mBEEF run on Mg4Ga2N in No. 141 finished: DOS near EF (about ±0.4 eV) = 0.154 states/eV per atom
r2SCAN+rVV10 run on Mn3Ru3ZnP4 in No. 187, substitutional B impurity at the P site (B_P) (9-fold site), 1 out of 12 finished: energy of substitution = 0.7 eV
DFT (r2SCAN) run on ordered Ba0.5Sr0.5AgTeF in No. 99, substitutional H impurity at the F site (H_F), 1 out of 8 finished: unit cell dimension a = 4.444 Å, c lattice constant = 9.682 Å, average bond length at the dopant site (4 nearest neighbors) = 2.621 Å, lattice volume change on a per-atom basis = -0.119 %
hybrid DFT (HSE06) run on potassium hexafluorogermanate (K2GeF6) in No. 225 finished: volume = 16 Å^3/atom; vs lab value: K2GeF6 (P-3m1): volume = 14.13 Å³/atom (diffraction)
DFT (r2SCAN) run on NiAs-type palladium monotelluride, substitutional Nb impurity at the Pd site (Nb_Pd), 1 out of 16 finished: DOS near EF (about ±0.4 eV) = 0.569 states/eV per atom
r2SCAN+SOC run on Mg4Ta3TiN8 in No. 166, neutral vacant Mg site (Va_Mg) (site 2 of 2), periodic cell with 32 atoms finished: DOS near EF (about ±0.4 eV) = 0.254 states/eV per atom
AK13 run on LiBaOH in No. 129, substitutional Mg impurity at the Li site (Mg_Li), 1 out of 8 finished: net spin magnetisation per cell = 1 μB, largest local magnetic moment (spin contribution) = 0.069 μB
mBEEF run on AgHg2InS4 in No. 121 finished: volume = 26 Å^3/atom
DFT (r2SCAN) run on Nb2S in No. 129 finished: unit cell dimension a = 3.342 Å, c lattice constant = 9.410 Å, calculated density = 6.885 g/cm3, average nearest-neighbor distance = 2.579 Å, minimum nearest-neighbour distance = 2.539 Å
DFT-PBEsol run on NbPd2, (110) film, about 9 Å thick, with Ti for the outermost Nb finished: average nearest-neighbor distance = 2.618 Å, separation of the outermost nuclei along the surface normal = 6.896 Å, first-neighbor distance from a substitutional site to the film's host atoms = 2.626 Å
DFT (LDA) run on LiSrHTa2O7 in No. 40 (remark: doubtful: it includes the strain energy of another functional's geometry) finished: enthalpy of formation = -3.0 eV atom⁻¹
r2SCAN+SOC run on Ca2W2N5(110) in No. 12, 14.0 Å slab (remark: doubtful: it includes the strain energy of another functional's geometry) finished: E_surf = 1.3 J m⁻²
DFT (r2SCAN) run on KLi2AcBi2 in No. 164 finished: direction-averaged hole mass mh (harmonic mean) = 0.230 mₑ
optPBE-vdW run on LiNbWO6 in No. 113 finished: theoretical direct gap Eg,dir = 2.559 eV
HSE06+D3(BJ) run on ordered GaSe0.75S0.25 in No. 26, substitutional P impurity at the Se site (P_Se) (site 3 of 3), 1 out of 12 finished: theoretical largest energy gap near the Fermi level = 1.489 eV, theoretical energy of the lowest unoccupied state relative to the highest occupied state = 0.000 eV
r2SCAN+SOC run on TaPd6Bi in P4/mmm, Pt substituting for Pd (next to 8 Pd and 4 Ta), 1 in 24 finished: DOS near EF (about ±0.4 eV) = 0.493 states/eV per atom
DFT-PBEsol run on TiPtTe4 in No. 164, neutral vacant Te site (Va_Te) (next to 3 Pt), pure-element reservoirs, 24-atom supercell (remark: doubtful: it includes the strain energy of another functional's geometry) finished: E_form = 1.8 eV
PET-OMat-S (machine-learned potential) run on HfTi4MoSi4 in No. 83 finished: compression modulus = 153 GPa
DFT-PBEsol run on CaSnP2O8 in No. 12, substitutional Si impurity at the P site (Si_P), 1 out of 6 finished: theoretical largest energy gap near the Fermi level = 3.406 eV, theoretical energy of the lowest unoccupied state relative to the highest occupied state = 0.080 eV
DFT (r2SCAN) run on BaO2 in Pnma finished: absorption edge at α = 10 μm⁻¹ = 4.369 eV, reflectance at 589 nm = 8.407 %, optical constant n at 589 nm = 1.817, k at 589 nm = 0.000, optical constant n at 193 nm = 2.104, k at 193 nm = 0.166; vs lab value: BaO2 (I4/mmm): refractive index = 1.85 (at 589 nm, greatest principal value)
DFT-PBEsol run on Y3IrNi2Al3 in No. 189 finished: DOS near EF (about ±0.2 eV) = 0.793 states/eV per atom, G_Hill = 34.69 GPa, modulus of elasticity (Hill average) = 93.93 GPa, c11 = 142.4 GPa, c12 = 77.18 GPa, c13 = 97.46 GPa
r2SCAN+SOC run on ZrTi6Sb6 in No. 191, substitutional Hf impurity at the Ti site (Hf_Ti), 1 out of 12 finished: DOS near EF (about ±0.4 eV) = 0.524 states/eV per atom
MEAM (force field) run on Fe5Al6 in Immm finished: compression modulus = 105 GPa
DFT (r2SCAN) run on scheelite-type strontium tungstate(101), 4.9 Å slab finished: conduction band minimum below the vacuum level = 1.6 eV